First-principles data

triclinic As1 Na6 P1 S4 Se4 (P1), +0.5% isotropic strain within the (001) plane | PBEsol | d_max from S to its first coordination shell 2.200 Å | out-of-plane strain normal to (001) -0.427 %
Ta2WMoSe8 (Pmm2), +3.6% biaxial strain in the (010) plane | LDA | strain energy 31.08 meV/atom | average in-plane stress (tensile positive) 6.630 GPa
hexagonal Mo1 S4 Zr1 (P-6m2), uniaxial [11-20] strain of +0.75% | RPBE | theoretical band gap 0.00 eV
tetragonal Br1 N1 Ta4 (P4mm) | SCAN | theoretical band gap 0.00 eV
tetragonal Ag3 Mn2 Pd3 (I4mm), +1.5% axial strain along [001] at fixed cross-section | PBE | net magnetization 1.10 μ_B/atom
MoReS4 (P-6m2) | rev-vdW-DF2 | crystallographic density D_x 6.430 g/cc | average nearest-neighbor distance 2.409 Å | cell parameter a 3.175 Å | unit-cell edge length c 12.14 Å | average distance from the S site to its 3 nearest neighbors 2.409 Å
trigonal Fe2 Pd1 (P-3m1) | LDA (VWN) | net magnetization 1.90 μ_B/atom
orthorhombic Hf3 Se8 Zr1 (Cmmm) | r2SCAN+rVV10 (remark: doubtful) | density of electronic states g(E) within roughly 0.4 eV on either side of the Fermi level 0.272 states/eV per atom
orthorhombic Ba1 O6 Ru2 Sr1 (Imm2), +0.8% isotropic strain within the (001) plane | PBE | d_max from Ru to its first coordination shell 2.038 Å | out-of-plane strain normal to (001) -0.665 %
tetragonal Hf1 N2 Zr1 (P4/mmm) | MACE-MPA-0 (machine-learned potential) | Hill shear modulus 124.4 GPa | modulus of elasticity (Hill average) 322.9 GPa | elastic tensor component C11 418.9 GPa | elastic tensor component C12 224.8 GPa | elastic tensor component C13 151.0 GPa | elastic tensor component C33 507.9 GPa
Hf2ZrTiO8 (Amm2) | PET-OMAD-S+D3(BJ) (machine-learned potential) | cell volume per atom 10.4 Å3/atom
PbTi3O4H6 (Fm-3m), at 12 GPa | LDA | theoretical E_g^dir 0.877 eV
monoclinic Ga1 N7 Sc5 Y1 (Cm) | PBEsol | cell volume per atom 11.5 Å3/atom
WSbBr (P-6m2) | rev-vdW-DF2 | cell parameter a 3.219 Å | unit-cell edge length c 14.83 Å | crystallographic density D_x 9.618 g/cc | average nearest-neighbor distance 2.751 Å
rhombohedral BiAlO3 (R3c), +2% biaxial strain in the (0001) plane | PBE | cell volume per atom 11.9 Å3/atom
cubic CsHgCl3 | PW91 | density of electronic states g(E) within roughly 0.2 eV on either side of the Fermi level 0.037 states/eV per atom
monoclinic Co1 Ru1 Sn2 (P2_1), -0.5% isotropic strain within the (010) plane | PBE | cell parameter a 5.095 Å | lattice parameter b 5.170 Å | unit-cell edge length c 5.119 Å | crystallographic density D_x 9.788 g/cc | average nearest-neighbor distance 2.632 Å | shortest bond length from Ru to its first coordination sphere 2.643 Å
orthorhombic Co7 Ir1 (Fmmm) | rev-vdW-DF2 (remark: doubtful: it includes the strain energy of another functional's geometry) | formation enthalpy 0.04 eV/atom
monoclinic Hf1 N6 Zr5 (C2/m) | r2SCAN | density of electronic states g(E) within roughly 0.4 eV on either side of the Fermi level 0.306 states/eV per atom
rhombohedral Ag1 Ni1 (R-3m) | EAM (force field) (remark: without LO-TO splitting) | highest Γ-point phonon frequency 225 cm-1
calcium hydride iodide (CaHI), isolated sheet | PBE | hole eff. mass (directional harmonic avg.) 0.633 m_0
cubic Cd1 Na2 Pb1 (F-43m) | r2SCAN | cell volume per atom 25.0 Å3/atom [measured: volume = 25.22 Å³/atom (diffraction)]
cubic As1 Ba2 O6 Ta1 (Fm-3m) | LDA | Hill shear modulus 82.37 GPa | modulus of elasticity (Hill average) 211.8 GPa | elastic tensor component C11 282.5 GPa | elastic tensor component C12 106.1 GPa | elastic tensor component C44 78.69 GPa
cubic boron monoarsenide | r2SCAN (remark: without LO-TO splitting) | highest Γ-point phonon frequency 697 cm-1 [measured: highest zone-centre phonon = 697.7 cm⁻¹ (zinc blende, single crystal, Raman spectroscopy)]
Ba2NbZrO6 (P4/mmm), +2.25% shear strain between [110] and [001] | PET-MAD-S 1.6 (machine-learned potential) | strain energy 2.016 meV/atom | shear stress 1.984 GPa
monoclinic Al7 Co2 Ni5 (P2/m), +2.4% isotropic strain within the (010) plane | MACE-MPA-0 (machine-learned potential) | strain energy 8.464 meV/atom | average in-plane stress (tensile positive) 4.740 GPa
tetragonal Ag1 C2 Zn1 Zr1 (I-4m2) | PBEsol | formation enthalpy 0.58 eV/atom
tetragonal Bi1 Ce2 O2 (I4/mmm) | SCAN (remark: doubtful: the average over energy may be far from the value at the Fermi level itself, and can even change the other way) | density of electronic states g(E) within roughly 0.2 eV on either side of the Fermi level 1.003 states/eV per atom
Ga4TeSeS2 (P3m1) | optB86b-vdW | cell volume per atom 24.5 Å3/atom
In3P2As (I-4m2) | PET-OMat-S (machine-learned potential) | softest optical mode frequency at q = 0 (negative if unstable) 55.67 cm-1
rhombohedral Co3 Li2 Nb1 O8 (R-3m) | r2SCANh | theoretical band gap 2.87 eV
hexagonal Mn2 Se1 Te1 (P-6m2), +1.6% isotropic strain within the (0001) plane | rev-vdW-DF2 | maximum site-projected spin moment 3.972 μB